DFT results

Crystal	Symmetry	Case	Method	Remark	Result	experiment
CrI2	P21	-2% uniaxial strain along [100]	PBE+D3(BJ)	doubtful: the gap is so narrow that the bands may be inverted	mean electron effective mass 0.88 m_e	-
GaAlAs2	P3m1	+2.4% biaxial strain in the (0001) plane	r2SCAN meta-GGA	-	energy relative to the unstrained cell 13.58 meV/atom; mean in-plane stress, positive in tension 3.872 GPa	-
Sc2Ru3Ni3C2	P-4m2	-	MACE-MPA-0 (machine-learned potential)	-	lowest optical phonon at the zone centre (negative if imaginary) -41.02 cm⁻¹	-
rock-salt AlAs	Fm-3m	-	PBEsol+D3(BJ)	-	volume 18 Å³/atom	AlAs (F-43m): volume 22.67 Å³/atom (diffraction)
Al2 C4 Mo3 Ti3	P-3m1, #164	-	r2SCAN meta-GGA	-	volume 12 Å³/atom	-
N6 Sc5 Y1	Pmmm, #47	+0.8% biaxial strain in the (001) plane	PET-MAD-S 1.6 (machine-learned potential)	-	energy relative to the unstrained cell 2.032 meV/atom; mean in-plane stress, positive in tension 3.381 GPa	-
Nb1 O4 V1	Cmmm, #65	-	HSEsol	-	net magnetic moment 0.3 μB/atom	-
Ba2 O6 Sn1 Ti1	P4/mmm, #123	-1% biaxial strain in the (110) plane	rigid-ion Morse (force field)	-	volume 13 Å³/atom	-